- Ga-III (I4/mmm), (100) surface, 11.2 Å film: HSE12s computed band gap 0.00 eV [lab value: bulk Ga (Cmce): band gap 0 eV (a metal, no gap)]